{"compound": "MnCoNi₆", "space_group": "R3̄m, No. 166", "method": "LDA", "total magnetic moment per atom [μB per atom]": 0.9}
{"compound": "cubic perovskite CsCdF3", "space_group": "Pm-3m", "system": "on the lattice of CsHgF3", "method": "PBE", "theoretical minimum direct band gap [eV]": 3.710}
{"compound": "CuAu-ordered InGaP2", "space_group": "P-4m2", "method": "HSE06@PBE", "theoretical bandgap [eV]": 1.5, "measured": "InGaP2 (phase not stated): band gap 1.8 eV"}
{"compound": "fluorite-type NiSi₂", "system": "external pressure of 6 GPa", "method": "RPBE", "density of states within about 0.2 eV of the Fermi energy [states/eV per atom]": 0.284, "Fermi-surface average of vF [10⁵ m/s]": 6.488}
{"compound": "Co", "space_group": "Fm3̄m, No. 225", "method": "PBE", "density of states within about 0.2 eV of the Fermi energy [states/eV per atom]": 1.139, "Fermi-surface average of vF [10⁵ m/s]": 3.826, "degree of spin polarisation around EF [%]": -74.05, "largest atomic spin magnetic moment [μ_B]": 1.727, "measured": "Co (cubic close-packed (fcc), nanocrystalline, Fm-3m): ordered moment 1.8 μB (film, 21.6 nm, for Co, 300 K, SQUID magnetometry)"}
{"compound": "Cu₂NF", "space_group": "P4̄m2, No. 115", "system": "(001) plane strained biaxially by -1.6%", "method": "PBE", "out-of-plane strain normal to (001) [%]": 1.165}
{"compound": "WSSe", "system": "sheet, +2% uniaxial strain in its plane, at right angles to a shortest lattice vector", "method": "PBEsol", "lowest ω_opt(Γ) (< 0 if imaginary) [cm-1]": 109.4}
{"compound": "As₂Te₃", "system": "nanosheet, biaxial in-plane strain ε = +2.4%", "method": "HSE06@PBE", "ionization potential (IP) [eV]": 5.1}
{"compound": "Sn₂PbSi₅", "space_group": "Cmm2, No. 35", "system": "(001) plane strained biaxially by -2%", "method": "PBEsol", "atomic volume [Å3/atom]": 25}
{"compound": "AlSb", "method": "PBE+D3(BJ)", "theoretical bandgap [eV]": 1.2, "measured": "band gap 1.63 eV (zincblende)"}
{"compound": "ordered Cd₀.₈Hg₀.₂Te", "space_group": "I4̄, No. 82", "system": "+2% biaxial (001) strain at constant perpendicular cell length", "method": "PBEsol", "E_strained − E_unstrained [meV atom⁻¹]": 7.212, "mean in-plane stress σ∥ (positive = tensile) [GPa]": 1.613}
{"compound": "MoNi₂Cu", "space_group": "Fm3̄m, No. 225", "method": "PET-OMat-S (machine-learned potential)", "ΔEf [eV/atom]": 0.1}
{"compound": "Ge₃Sb₄", "space_group": "Fd3̄m, No. 227", "method": "PET-OMAD-S (machine-learned potential)", "lowest ω_opt(Γ) (< 0 if imaginary) [cm-1]": -42.20}
{"compound": "CdI2", "system": "sheet", "method": "HSE06", "theoretical minimum direct band gap [eV]": 3.726}
{"compound": "Hf₂CN", "space_group": "P3̄m1, No. 164", "method": "PET-MAD-S 1.6 (machine-learned potential)", "remark": "without LO-TO splitting", "maximum zone-center phonon frequency (no LO-TO splitting) [cm-1]": 694}
{"compound": "beta-FeP₄", "space_group": "C2/c, No. 15", "system": "-4.5% biaxial (001) strain at constant perpendicular cell length", "method": "PBEsol", "average nearest-neighbor distance ⟨dNN⟩ [angstrom]": 2.099, "minimum first-shell distance around Fe [angstrom]": 2.075, "maximum first-shell bond length around iron [angstrom]": 2.262}
{"compound": "ordered In₀.₂₅Al₀.₇₅P₀.₅As₀.₅", "space_group": "Pmm2, No. 25", "system": "external pressure of 1 GPa", "method": "GFN1-xTB (tight binding)", "atomic volume [Å3/atom]": 22}
{"compound": "Y8Fe5B12", "space_group": "Imm2", "method": "PBE", "ΔEf [eV/atom]": -0.2}
{"compound": "ordered Mg₀.₅Zn₀.₅O", "space_group": "Pmm2, No. 25", "system": "P4̄m2 atomic arrangement", "method": "SevenNet-l3i5 (machine-learned potential)", "total energy with respect to the Pm-ordered phase [meV atom⁻¹]": -1.011}
{"compound": "GeSi₂N₄", "space_group": "Imma, No. 74", "system": "(001) plane strained biaxially by -1.6%", "method": "SevenNet-l3i5 (machine-learned potential)", "atomic volume [Å3/atom]": 9}
{"compound": "LaRh3B", "space_group": "Pm-3m", "method": "PBEsol", "density of states within about 0.2 eV of the Fermi energy [states/eV per atom]": 0.713}
{"compound": "CuFeNbO₄", "space_group": "P4₃22, No. 95", "method": "r2SCAN", "total magnetic moment per atom [μB per atom]": 0.3}
{"compound": "ordered W₀.₅Mo₀.₅O₃", "space_group": "P4/nmm, No. 129", "system": "(001) plane strained biaxially by -1%", "method": "SevenNet-l3i5 (machine-learned potential)", "E_strained − E_unstrained [meV atom⁻¹]": 3.381, "mean in-plane stress σ∥ (positive = tensile) [GPa]": -3.648}
{"compound": "La₂ZnZrO₆", "space_group": "Fm3̄m, No. 225", "method": "MACE-MPA-0 (machine-learned potential)", "remark": "without LO-TO splitting", "maximum zone-center phonon frequency (no LO-TO splitting) [cm-1]": 792}